YSc$_{3}$AlN$_{5}$ [R3m]; PET-MAD-S 1.6 (machine-learned potential); volume 11 Å³/atom
HfSiC$_{2}$ [P6$_{3}$mc]; r²SCAN; volume 13 Å³/atom
copper indium telluride (CuInTe$_{2}$) [I$\bar{4}$2d], +2.25% biaxial strain in the (110) plane; PBE; volume 32 Å³/atom; vs expt.: unstrained CuInTe2 (I-42d): volume = 29.33 Å³/atom (diffraction)
InAlN$_{2}$ [P3m1], -0.5% biaxial strain in the (0001) plane; PBEsol; volume 13 Å³/atom
HfTiN2 [R3m]; PBEsol; volume 13 Å³/atom
Zn$_{3}$S$_{2}$Se [P3m1]; PBE+D3(BJ); volume 21 Å³/atom
TlSe-type TlInS2 [I4/mcm]; PBEsol; volume 25 Å³/atom; vs expt.: TlInS2 (P63/mmc): volume = 23.43 Å³/atom (diffraction)
magnesium niobate (MgNb$_{2}$O$_{6}$) [P4$_{2}$/mnm]; PBE; volume 12 Å³/atom; vs expt.: MgNb2O6 (Pbcn): volume = 11.31 Å³/atom (diffraction)
TlNaO [P4/nmm]; MACE-MPA-0 (machine-learned potential) (remark: doubtful); volume 22 Å³/atom
mitrofanovite Pt$_{3}$Te$_{4}$, +3% biaxial strain in the (0001) plane; PBE+D3(BJ); volume 24 Å³/atom; vs expt.: unstrained Pt3Te4 (R-3m): volume = 23.21 Å³/atom (diffraction)
Ag2IBr [P4/mmm]; PBE+D3; volume 26 Å³/atom
La$_{2}$AgInSb$_{4}$ [P$\bar{4}$m2]; PBE; volume 28 Å³/atom
Ti$_{3}$ZrSi$_{8}$ [Cm]; PET-MAD-S 1.6 (machine-learned potential); volume 15 Å³/atom
β-Si3N4 [P63/m], -2% biaxial strain in the (10-10) plane; GFN1-xTB (tight binding); volume 11 Å³/atom; vs expt.: unstrained Si3N4 (P63/m): volume = 10.40 Å³/atom (295 K, diffraction)
CoNiSi$_{2}$ [Pmn2$_{1}$], -1% biaxial strain in the (100) plane; PET-OMat-S (machine-learned potential); volume 12 Å³/atom
LiZr$_{2}$NiIn [Cmmm], -0.5% biaxial strain in the (001) plane; LDA; volume 17 Å³/atom